DFT results

Pt3ScB (space group P4mm) by DFT-r2SCAN => E_hull (compound itself excluded from the hull) 22 meV/atom, Fermi-level density of states 0.22 per eV per atom
Si(001) + 1 B + 4 P + 1 H (structure 621654) by our DFT code (PBEsol) => energy relative to the starting structure -0.80 eV
MgBiLiCl6 (space group R3), gap: HSE06, wavelength: 589, thickness: 500 by an independent-particle absorption spectrum (r2SCAN+rVV10, shifted to HSE06's gap) => Abbe number (νd) 23.7
AlN: AlN with 1 C and 2 O added, and 2 N removed, in charge state −2, structure aa39c0 by our DFT code (PBEsol) => energy relative to the starting structure -0.35 eV
RhMg2 (space group I4/mmm) by DFT-r2SCAN => ρ_calc 4.99 g/cm^3, E_hull (compound itself excluded from the hull) -27 meV/atom, cohesive energy of the solid 3.38 eV atom⁻¹, Fermi-level density of states 0.30 per eV per atom
GaAs grown at 900 °C (anion share 0.42) with Mg at a doping level of 10^18.33 cm⁻³ by HSE (33% exact exchange) defect energies in mass action => common logarithm of the number of holes per cubic centimeter 18.33, log10 of the compensating charge concentration in cm⁻³ 13.61, supersaturation Δμ -0.297 eV
Ni7Ga8 (space group Pm-3m) by DFT-r2SCAN => ρ_calc 8.59 g/cm^3, E_hull (compound itself excluded from the hull) 57 meV/atom, cohesive energy of the solid 4.04 eV atom⁻¹, Fermi-level density of states 0.41 per eV per atom
caesium bismuthide (space group Fm-3m) by DFT-HSE06 => theoretical Eg^dir 1.40 eV
TiP (space group P63/mmc) by DFT-r2SCAN => net spin moment 0.0 μ_B/atom
Zn5Cs2O6 (space group P-4m2) by DFT-HSE06 => theoretical Eg^dir 2.84 eV
BiGd2O4Cl (space group P4mm) by BEEF-vdW => average volume per atom 18 A^3/atom
Ni3GeSi5 (space group Imm2) by DFT-r2SCAN => net spin moment 0.0 μ_B/atom
Mo3B2S9 (space group P-62m) by r2SCAN+rVV10 => net spin moment 0.0 μ_B/atom
tetragonal scheelite BVO by DFT-HSE06 => theoretical Eg^dir 3.33 eV
ZnRhAc (space group Pnma) by DFT-r2SCAN => ρ_calc 9.83 g/cm^3, E_hull (compound itself excluded from the hull) 6 meV/atom, cohesive energy of the solid 4.09 eV atom⁻¹, Fermi-level density of states 0.48 per eV per atom
InCs3I4 (space group R3m) by r2SCAN+rVV10 => net spin moment 0.0 μ_B/atom
antiperovskite SnTb3C(100) surface by RPBE => energy of hydrogen adsorption with the revised Perdew–Burke–Ernzerhof (RPBE) functional -0.68 eV, energy of nitrogen adsorption with the revised Perdew–Burke–Ernzerhof (RPBE) functional -1.28 eV, RPBE adsorption energy difference E_ads(H) − E_ads(N) 0.60 eV
BOF (space group Pmn21), (120) surface by r2SCAN+D4 => surface energy per unit area 0.2 J m-2
trigonal lanthanum trifluoride by r2SCAN+rVV10 => average volume per atom 14 A^3/atom; vs experiment: volume 13.74 Å³/atom (diffraction)
Ba2HIO6 (space group Cm) by DFT-r2SCAN => ionisation energy of a hydrogen-like donor 120.71 meV, effective donor Bohr radius aD 6.0 Å, total (electronic + ionic) dielectric constant ε0 for screening of a point charge 11.0
TiN/2.3 nm HfO2/0.5 nm SiO2 gate stack with 3 C in the O layer by DFT-PBE => work of separation 8.66 J m-2
AgPt7Mg(0001) surface (space group P312) by DFT-PBE => work function 5.5 eV
MoTe2, doped with 10^20.6 cm⁻³ Nb, grown at 800 °C with anion share 0.3 by our DFT code (r2SCAN) => common logarithm of the number of holes per cubic centimeter 20.60, acceptor ionization energy EA 0.0649 eV, supersaturation Δμ -0.220 eV
Te–Ga pair in 7 µm thick Si doped to 1.5 × 10¹⁵ cm⁻³ by VASP (PBE, one k-point) => first defect level above the valence band maximum 0.836 eV, depth of the last defect level below the CBM 0.318 eV, log10(J_dark) -19.6 A/cm²
Cs2CdBr6 (space group P2/m) by r2SCAN+rVV10 => E_hull (compound itself excluded from the hull) 31 meV/atom
purple gold (AuAl2) by DFT-PBE => net spin moment 0.0 μ_B/atom
Rb5GdO4 (space group I-4m2) by DFT-r2SCAN (remark: the magnetic order is undecided) => net spin moment 0.7 μ_B/atom
CsNa3TiO4 (space group Cmcm) by DFT-HSE06 => theoretical energy band gap 4.8 eV
ZrTl2S3 (space group P21/m), neutral sulfur vacancy, μ_S at the S-rich limit by r2SCAN+rVV10 => formation energy 2.9 eV
Pd4NaCsP4 (space group Pmc21) by DFT-r2SCAN => net spin moment 0.0 μ_B/atom
cadmium(II) chloride (space group P-3m1) by G0W0 from r2SCAN, before the exciton => theoretical G0W0 band gap without excitonic effects 5.97 eV
InSm7Tl8Se16 (space group C2/m), NSP calculation by r2SCAN+rVV10 => average volume per atom 29 A^3/atom